Gd5Si4 (Pnma): calculated and measured properties

Density. Measurements give 7.062 g/cm³ (X-ray). Calculations give 6.91 g/cm³ with DFT-r2SCAN.

Net moment. Experiment gives 4.02 μB (saturation moment per atom, maximum observed, may be below full saturation). Calculations give 4.222 μB/atom with DFT-r2SCAN.

Volume. In the lab it is 23.71 Å³/atom (293 K, diffraction), 23.73 Å³/atom (298 K, diffraction) and 23.65 Å³/atom (diffraction). Calculations give 24.01 Å³/atom with DFT-r2SCAN.